Calculated properties

[DFT (PBEsol)] tetragonal HfN₂Zn in #122 (remark: without LO-TO splitting): ω_max(Γ) = 750 1/cm
[SevenNet-0 (machine-learned potential)] CsGeO6I in P312 (remark: without LO-TO splitting): ω_max(Γ) = 637 1/cm
[r2SCAN meta-GGA] orthorhombic C₆PbSi₅ in #25 (remark: without LO-TO splitting): ω_max(Γ) = 892 1/cm
[DFT (PBEsol)] rhombohedral Ge₄Pb₃Si in #160, on the lattice of Sn3SiGe4 (remark: without LO-TO splitting): ω_max(Γ) = 354 1/cm
[r2SCAN meta-GGA] monoclinic Ca₅NbO₆ in #12, +2.4% uniaxial strain along [100] (remark: without LO-TO splitting): ω_max(Γ) = 431 1/cm
[DFT (PBEsol)] BaNa2HfSe3S in Cm (remark: without LO-TO splitting): ω_max(Γ) = 353 1/cm
[MACE-MPA-0+D3(BJ) (machine-learned potential)] trigonal CaMn₂O₈ in #164 (remark: without LO-TO splitting): ω_max(Γ) = 985 1/cm
[DFT (PBEsol)] Mn3Pb in P63/mmc (remark: without LO-TO splitting): ω_max(Γ) = 253 1/cm
[DFT (PBEsol)] trigonal Al₂GaIn₃Sb₆ in #157, +1.5% biaxial strain in the (0001) plane, other dimensions held (remark: without LO-TO splitting): ω_max(Γ) = 288 1/cm
[HSE06 hybrid DFT] orthorhombic SnZn₂Zr₂ in #65 (remark: without LO-TO splitting): ω_max(Γ) = 254 1/cm
[PET-OMat-S (machine-learned potential)] SnWO5 in Cm (remark: doubtful; without LO-TO splitting): ω_max(Γ) = 862 1/cm
[r2SCAN meta-GGA] SiC in Imm2, +1.6% biaxial strain in the (100) plane (remark: without LO-TO splitting): ω_max(Γ) = 888 1/cm; vs measured: unstrained SiC (3C (zinc blende), F-43m): highest zone-centre phonon = 797.5 cm⁻¹ (292 K, FTIR reflectance)
[rVV10] orthorhombic iodine trifluoride in #36, at 2 GPa (remark: without LO-TO splitting): ω_max(Γ) = 545 1/cm
[r2SCAN meta-GGA] L12 Co₃Ti in #221, -3.6% biaxial strain in the (111) plane, other dimensions held (remark: doubtful; without LO-TO splitting): ω_max(Γ) = 350 1/cm
[DFT (PBEsol)] tetragonal Cu₂NiSn in #123 (remark: without LO-TO splitting): ω_max(Γ) = 225 1/cm
[DFT (PBEsol)] trigonal ordered Si₀.₅Ge₀.₅ in #164 (remark: without LO-TO splitting): ω_max(Γ) = 479 1/cm; vs measured: Si0.5Ge0.5 (diamond-type random alloy, Fd-3m): highest zone-centre phonon = 490 cm⁻¹ (film, 300 K, Raman scattering)